Ba8NBi4F (C2/m), +0.5% uniaxial strain parallel to [001]; AM05; mean atomic volume 38 Å^3/atom
cobalt tungsten molybdenum oxide Co2WMoO8 (P2); hybrid DFT (HSE06); maximum local spin moment 2.716 Bohr magnetons
vanadium disulfide, ultrathin sheet; DFT (PBEsol); DOS near EF (about ±0.2 eV) 0.629 states/eV per atom; electron spin polarization in an energy window around EF -15.29 %; average in-plane Young's modulus of the sheet 97.11 N/m; maximum local spin moment 0.559 Bohr magnetons
sodium lithium niobium oxide NaLiNb2O6 (R3), -1.5% uniaxial strain parallel to [0001]; SevenNet-0 (machine-learned potential); mean atomic volume 12 Å^3/atom
niobium dioxide (P63/mmc); DFT-LDA; mean atomic volume 12 Å^3/atom [measured: NbO2 (I41/a): volume = 11.68 Å³/atom (diffraction)]
PTaC2 (R3m); PBEsol+D3(BJ)+SOC; DOS near EF (about ±0.2 eV) 0.639 states/eV per atom; average electron speed at the Fermi level 2.641 10⁵ m/s
lanthanum yttrium nitride LaYN2 (C2/m); DFT (PBE); a-axis lattice constant 11.97 Å; b 3.606 Å; c lattice constant 6.305 Å; density ρ 6.349 g/cm3; avg. NN distance rNN 2.481 Å
Sn2GeSi (P3m1), under biaxial strain of -0.75% in the (0001) plane; DFT-LDA; mean atomic volume 26 Å^3/atom
tungsten trisulfide (P6/mmm); DFT (PBEsol); mean atomic volume 27 Å^3/atom
Ge7Si5 (Cm), +3% shear strain between [001] and [010]; DFT (PBEsol); avg. NN distance rNN 2.389 Å; minimum first-shell distance around Ge 2.392 Å; maximum first-shell bond length around germanium 2.466 Å
Mn-Fe compound Mn5Fe3 (I4/mmm); rSCAN (remark: doubtful: it includes the strain energy of another functional's geometry); E_f 0.5 eV/atom
lead(II) oxide, ultrathin sheet, uniaxial strain of +0.5% parallel to the shortest primitive vector; SevenNet-0+D3(BJ) (machine-learned potential); min. optical phonon freq. at Γ (imag. as negative) 36.17 cm^-1